DFT results

[PET-OMat-S (machine-learned potential)] PdTe (space group P42/m): volume = 24.9 Å³/atom; vs measured: PdTe (P63/mmc): volume = 21.17 Å³/atom (diffraction)
[GGA-PBE] TiO2-II (space group Pbcn), +1.5% biaxial strain in the (010) plane: lowest zone-center optical phonon frequency (negative if imaginary) = 110.4 1/cm, mean electronic dielectric constant ε_∞ = 7.587, orientationally averaged refractive index in the long-wavelength limit = 2.755; vs measured: unstrained TiO2 (anatase, I41/amd): refractive index = 2.554 (at 589 nm); unstrained TiO2 (rutile, P42/mnm): electronic permittivity = 7.33 (low temperature)
[PET-OMAD-S (machine-learned potential)] Al2B2N3P (space group Amm2): volume = 9.9 Å³/atom
[GGA-PBEsol] cesium silver yttrium chloride (Cs2AgYCl6) (space group Fm-3m) (remark: doubtful): transverse sound velocity v_t of the polycrystalline aggregate = 1.393 km s⁻¹, θ_D^el = 151.3 K